Calculated properties

We ran r2SCAN meta-GGA on cubic C (Fd-3m, no. 227) and found that its bulk modulus B_0 is 456 GPa. As measured, it has a bulk modulus of 442 GPa (diamond, ultrasonic measurement).
When cubic BaHfS₃ is calculated with MACE-MPA-0 (machine-learned potential) (remark: without LO-TO splitting), the highest-frequency Γ mode without LO–TO splitting is 299 cm^-1.
We ran DFT (PBEsol) on orthorhombic RuTiS₄ (Cmmm, no. 65) (at 7.5 GPa) and found that its atomic volume is 17.0 Å³/atom.
When tetragonal CsRbSr₂I₆ (P4/mmm, no. 123) (at 2 GPa) is calculated with DFT (PBEsol), the conduction-band effective mass is 0.34 m0.
We ran r2SCAN+D3(BJ) on hexagonal ZnSiN₂ (P-6m2, no. 187) and found that its cell length a is 3.121 Å, its cell length c is 5.402 Å, its theoretical density is 4.426 g/cm^3, its nearest-neighbor distance averaged over all atoms is 1.802 Å, its shortest N–neighbor distance in the first coordination shell is 1.802 Å and its d_max from N to its first coordination shell is 1.802 Å.
When tetragonal W₃MoO₁₂ (P4, no. 75) is calculated with DFT (PBE), the computed E_g^dir is 0.448 eV.
We ran DFT (PBEsol) on Al2PSb (P3m1) (-3% uniaxial strain along [11-20], other dimensions held) and found that its frequency of the lowest Γ-point optical mode (negative values denote imaginary frequencies) is 55.75 cm^-1.
When monoclinic PtPdNi₂Si₄ (Pm, no. 6) (-0.8% biaxial strain in the (001) plane) is calculated with DFT-LDA, the atomic volume is 13.0 Å³/atom.